{"formula": "Fe3Pd", "sg": "Immm", "xc": "EAM (force field)", "remark": "without LO-TO splitting", "highest-frequency Γ mode without LO–TO splitting [cm^-1]": 305}
{"formula": "Cd2Zn3Ga3", "sg": "R32", "xc": "PET-OMAD-S (machine-learned potential)", "remark": "without LO-TO splitting", "highest-frequency Γ mode without LO–TO splitting [cm^-1]": 202}
{"formula": "Cu2CdSiSe4", "sg": "I-42m", "xc": "PBEsol", "remark": "without LO-TO splitting", "highest-frequency Γ mode without LO–TO splitting [cm^-1]": 401}
{"formula": "LiBrF6", "sg": "R-3m", "xc": "SevenNet-l3i5 (machine-learned potential)", "remark": "without LO-TO splitting", "highest-frequency Γ mode without LO–TO splitting [cm^-1]": 516}
{"formula": "Ca3In2O6", "sg": "I4/mmm", "xc": "MACE-MPA-0 (machine-learned potential)", "remark": "without LO-TO splitting", "highest-frequency Γ mode without LO–TO splitting [cm^-1]": 638}
{"formula": "C20H14N2O8", "sg": "P-1", "case": "pressure: 4 GPa", "xc": "r²SCAN+D3(BJ)", "remark": "without LO-TO splitting", "highest-frequency Γ mode without LO–TO splitting [cm^-1]": 3263}
{"formula": "KCd2Zn2As3", "sg": "R-3m", "xc": "MACE-MPA-0 (machine-learned potential)", "remark": "without LO-TO splitting", "highest-frequency Γ mode without LO–TO splitting [cm^-1]": 203}
{"formula": "Ni2Co5Cu", "sg": "Cmmm", "xc": "EAM (force field)", "remark": "without LO-TO splitting", "highest-frequency Γ mode without LO–TO splitting [cm^-1]": 315}
{"formula": "LiH (lithium hydride)", "sg": "P63/mmc", "xc": "optB88-vdW", "remark": "without LO-TO splitting", "highest-frequency Γ mode without LO–TO splitting [cm^-1]": 1005, "experiment": "LiH (Fm-3m): highest zone-centre phonon 592 cm⁻¹ (zone-centre TO phonon)"}
{"formula": "MgErNi4", "sg": "F-43m", "xc": "PET-OMat-S (machine-learned potential)", "remark": "without LO-TO splitting", "highest-frequency Γ mode without LO–TO splitting [cm^-1]": 310}
{"formula": "Cs4Au2PBi", "sg": "Amm2", "xc": "MACE-MPA-0 (machine-learned potential)", "remark": "without LO-TO splitting", "highest-frequency Γ mode without LO–TO splitting [cm^-1]": 275}
{"formula": "Co2In", "sg": "P63/mmc", "xc": "PBEsol", "remark": "without LO-TO splitting", "highest-frequency Γ mode without LO–TO splitting [cm^-1]": 272}